- PrRu2Si2 in I4/mmm: r2SCAN (remark: 4f moments left out) magnetization M 0.00 μ_B/atom; vs observed: saturation moment per atom 0.54 μB (single crystal, magnetization)
- tetragonal MoZnAl2 in I4/mmm, No. 139: r2SCAN magnetization M 0.00 μ_B/atom